| crystal | symmetry | case | functional | remark | computed smallest direct gap [eV] | measured |
|---|---|---|---|---|---|---|
| Ba4CaF10 | No. 87 | (101)-oriented surface, film thickness 10.2 Å | HSE06 | - | 7.437 | - |
| SnGeSSe | No. 59 | (100)-oriented surface, film thickness 8.0 Å | HISS | - | 1.483 | - |
| CsMgBr3 (cesium magnesium bromide) | No. 194 | (10-10)-oriented surface, film thickness 6.5 Å | GW (G₀W₀@r2SCAN) | doubtful | 7.372 | - |
| RbKSb2S4 | C2 | (100) surface, 11.4 Å film | PBEsol | - | 1.713 | - |
| AgCuIn2S4 | No. 121 | (100)-oriented surface, film thickness 8.5 Å | HSE06 | - | 1.509 | - |
| Cd6SSe4Te | No. 5 | (100)-oriented surface, film thickness 19.4 Å | PBEsol | - | 0.971 | - |
| GaBiTe2 | No. 166 | (10-10)-oriented surface, film thickness 7.6 Å | HSE06 | - | 0.709 | - |
| HfZr2SiC4 | No. 156 | (11-20)-oriented surface, film thickness 6.9 Å | vdW-DF2 | - | 0.394 | - |
| Hf2S3Se | No. 6 | two-dimensional (2D) nanosheet, layer count 1 | r2SCAN+D3(BJ) | - | 1.354 | - |
| CsZnBr3 | No. 12 | (001)-oriented surface, film thickness 11.6 Å | r2SCAN | - | 4.614 | - |
| RbLiTeCl6 | P312 | (11-20) surface, 9.9 Å film | HSE12s | - | 3.152 | - |
| Sr3RhN3 | No. 176 | - | HISS | doubtful | 0.728 | - |
| Cu2CdSiS2Te2 | No. 42 | (110)-oriented surface, film thickness 5.8 Å | r2SCAN | - | 1.145 | - |
| MgZn2O3 | No. 20 | (110)-oriented surface, film thickness 12.9 Å | r2SCAN | - | 1.906 | MgZn2O3 (alloy, P63mc): band gap = 3.99 eV (film, optical transmission) |
| Ga3N2P | No. 44 | (100)-oriented surface, film thickness 6.8 Å | r2SCAN+D3(BJ) | - | 2.082 | - |
| RbCdGeAs2 | No. 2 | (010)-oriented surface, film thickness 15.6 Å | PBEsol | - | 0.863 | - |
| PdSnSe4 | C2/m | sheet, 2 layers | HISS | - | 1.565 | - |
| Ba2TlPCl2 | No. 187 | - | PBEsol | - | 0.634 | - |
| ScBi4SbTe9 | No. 8 | - | r2SCAN+D3(BJ) | - | 1.095 | - |
| HfZrS2Se2 | No. 8 | two-dimensional (2D) nanosheet, layer count 1 | HSE06+D3 | - | 1.575 | - |
| SiSn | I213 | (001) surface, 3.6 Å film, hydrogen-capped | HSE06 | - | 2.695 | - |
| SrBeAsH | No. 156 | (11-20)-oriented surface, film thickness 7.9 Å | PBEsol+D3(BJ) | - | 1.633 | - |
| Hf2ZrTi2S10 | C2/m | sheet, 2 layers | HSE06+D3(BJ) | - | 1.362 | - |
| Zn2TaN3 | No. 36 | (100)-oriented surface, film thickness 14.6 Å | HISS | - | 4.230 | - |
| Cs2CdAsH | No. 11 | (010)-oriented surface, film thickness 4.5 Å | TASK | doubtful | 2.427 | - |
| RhAsTe | - | (001)-oriented slab, approximately 12 Å thick, with P on the outermost As sites | HISS | - | 0.775 | - |
| SnPt3S4Se4 | No. 8 | two-dimensional (2D) nanosheet, layer count 1 | HSE06+D3(BJ) | - | 1.880 | - |
| CaO2 (calcium peroxide) | - | (001)-oriented slab, approximately 14 Å thick, with Ba on the outermost Ca sites | HISS | - | 2.914 | - |
| RbNaTlBi | - | (11-20) film, about 11 Å thick (on the ordered crystal's own axes) | HSE12s | - | 1.020 | - |
| InAl3P3Sb | No. 160 | (11-20)-oriented surface, film thickness 4.1 Å | r2SCAN | - | 2.283 | - |
| Lu2ZrO5 | - | (001) film, about 11 Å thick (on the ordered crystal's own axes), with Sc for the outermost Lu | HSE06 | - | 5.053 | - |
| SrTiF6 (strontium hexafluorotitanate) | No. 166 | (11-20)-oriented surface, film thickness 10.7 Å | HISS | - | 7.537 | - |